compound; space group; system; method; remark; result; lab value
La3RuPb; Pm-3m; with the lattice vectors of La3RuSn; vdW-DF-cx; -; density of states within about 0.2 eV of the Fermi level 0.602 states/eV per atom; -
IrSnS4; P2/m; -; DFT (LDA); -; density of states within about 0.2 eV of the Fermi level 0.472 states/eV per atom; -
ZnSnP14; Pnma; ε_[010] = +1.5%, uniaxial; DFT-HSE06; -; "calculated smallest direct gap 1.918 eV; energy relative to the unstrained cell 2.639 meV/atom; uniaxial stress, positive in tension 2.581 GPa"; unstrained ZnSnP14 (Pnma): band gap = 1.6 eV
YAg7O12; Im-3; -; SevenNet-l3i5 (machine-learned potential); without LO-TO splitting; top optical phonon 500 cm⁻¹; -
C24H28N2O4; C2/c; -; optB88-vdW; doubtful; hole mass (harmonic mean over directions) 4.141 m_e; -
C2H4N2S2; P21/c; -; rVV10; -; lowest optical phonon at the zone centre (negative if imaginary) 50.62 cm⁻¹; -
L10 MnPd; P4/mmm; -; DFT (LDA); not the ground state; volume 13.9 Å³ per atom; volume = 14.84 Å³/atom (diffraction)
Ba2UCuS6; Fm-3m; -; DFT-PBEsol; -; Poisson's ratio (Hill average) 0.431; -
FeRh4AuGa2; P4/mmm; (001) biaxial strain, ε = +3%; DFT (LDA); -; volume 13.5 Å³ per atom; -
Li8SnSiO8; Amm2; -; GW (G0W0@r2SCAN); -; calculated band gap 6.42 eV; -
SrCu2GeSe4; P3221; -; DFT-r2SCAN; -; calculated smallest direct gap 0.866 eV; -
PdPtSi2; P4mm; -; MACE-MPA-0 (machine-learned potential); -; "elastic constant C44 71.78 GPa; Poisson's ratio (Hill average) 0.331"; -